DFT results

Task: estimate the DFT (r2SCAN) result for NaLaS4 (C2).
Answer: density 3.34 g/cm³, energy above competing phases 41 meV/atom and cohesive energy 4.19 eV/atom

Task: estimate the derived from G0W0 with the Bethe-Salpeter equation (from r2SCAN) result for orthorhombic CsH (Cmcm, no. 63).
Answer: computed mismatch between the optical gap and 3.1 eV 1.04 eV

Q: What does DFT (r2SCAN) give for triclinic CaO4SV2 (P-1, no. 2)?
A: The formation energy is -2.54 eV/atom.

Task: estimate the r2SCAN+rVV10 result for monoclinic Cl6Fe2Ru (C2/m, no. 12).
Answer: volume 20.5 Å³/atom

Task: estimate the DFT (r2SCAN) result for triclinic Al2FeNi3Si2 (P1, no. 1).
Answer: largest atomic moment 0.96 μB and lead of parallel spins over the best other order -14 meV per magnetic atom

Q: What does DFT (r2SCAN) give for O2Ti(H)?
A: The net magnetic moment is 0.00 μB/atom.

Q: What does r2SCAN+U give for monoclinic AsCoO4 (P2_1/c, no. 14) (no spin)?
A: The computed band gap is 2.07 eV.

Q: What does r2SCAN+rVV10 give for orthorhombic O2Te (Fdd2, no. 43)?
A: The computed least direct gap is 4.38 eV.
Experimentally, O2Te (alpha-O2Te (paratellurite), P41212) has a smallest direct gap of 3.79 eV (powder, diffuse reflectance spectroscopy).